Computed values

Formula  Space group  Case  Functional  Volume [Å3/atom]  observed
Zr3Ti3Hg2  R32  -  LDA  18.5  -
TiWCo4  F-43m  -2% uniaxial deformation along [110]  EAM (force field)  12.8  -
Mg3Sb2  P-3m1  -0.8% uniaxial strain along [0001]  PET-OMat-S (machine-learned potential)  26.4  unstrained Mg3Sb2 (P-3m1): volume = 26.18 Å³/atom (diffraction)
Ta2VMoP4  Pm  -  GGA-PBE  15.2  -